Computed values

| crystal | symmetry | case | functional | remark | result | measured |
|---|---|---|---|---|---|---|
| Ta2Si | I4/mcm | (321) face | r2SCAN meta-GGA | - | surface energy γ 2.91 J m⁻² | - |
| SnHgCu2Te2Se2 | C2 | - | r2SCAN+rVV10 | - | degree of elongation of the equilibrium particle shape 1.02; equilibrium crystal shape (ECS) flatness 1.113; weighted surface energy γ̄ (Wulff shape) 0.47 J m⁻²; nanoparticle formation energy (size 5 nm) -0.135 eV per atom; degree of sphericity of the equilibrium crystal habit 0.95 | - |
| FeMnB2 | Pmc2_1 | - | r2SCAN meta-GGA | - | maximum local moment m_max 2.45 μ_B; saturation magnetization 1.53 T; magnitude of the spin polarization at the Fermi level 11 %; energy of the lowest non-ferromagnetic order relative to the ferromagnetic state 56 meV per magnetic atom | FeMnB2 (alloy, Pnma): saturation moment per atom = 0.6816 μB (magnetometry) |
| CuGe64 | R-3m | oxygen interstitial defect (O(i)) | r2SCAN meta-GGA | with the framework broken | binding energy E_b of one inserted O atom 1.84 eV | - |
| ZrSi2-type HfGe2 | - | (010) face, slab: large | the study of adsorption in HSE06+D4 (starting from r2SCAN's structures) | - | sulfur adsorption energy E_ads at the HSE06-D4 level -1.44 eV | - |
| Nd3B2N4 | Immm | - | GGA-PBEsol | - | B_0 160 GPa | - |
| In2LiI3 | Pnma | - | r2SCAN+rVV10 | - | magnetization M 0.00 μB per atom | - |
| GaZr3N | Cmcm | - | r2SCAN+rVV10 | - | mass density 6.97 g/cm³; decomposition energy (negative if stable) -61 meV atom⁻¹; E_coh 6.38 eV per atom; density of states at the Fermi energy 0.52 per eV per atom | - |
| Ni4Fe3 | I4/mmm | - | r2SCAN meta-GGA | - | heat of formation -0.03 eV per atom | - |
| Zr5N6 | C2/m | - | r2SCAN meta-GGA | - | degree of elongation of the equilibrium particle shape 1.02; equilibrium crystal shape (ECS) flatness 1.01; percentage of total facet area from the dominant form in the equilibrium morphology 64.6 %; weighted surface energy γ̄ (Wulff shape) 1.32 J m⁻²; nanoparticle formation energy (size 5 nm) -1.680 eV per atom; degree of sphericity of the equilibrium crystal habit 0.82 | - |
| AlGeTe3 | P-31m | - | r2SCAN+rVV10 | - | mass density 5.37 g/cm³; decomposition energy (negative if stable) -2 meV atom⁻¹; E_coh 3.36 eV per atom | - |
| CaNiBN | P4/nmm | neutral N vacancy | r2SCAN with the RPA's correction | - | V_N formation energy (RPA-corrected) 3.03 eV | - |
| Ag6SbF12 | R-3 | - | r2SCAN+rVV10 | - | volume 15.4 Å³/atom | - |
| NiGe64 | R-3m | - | HSE06 hybrid DFT | - | theoretical E_gap 0.49 eV | - |
| ScTi2N2 | Immm | (103) surface | r2SCAN+rVV10 | - | work function 3.15 eV | - |
| BiHgTi6 | Pm-3 | (111) face | r2SCAN meta-GGA | - | work function 3.60 eV | - |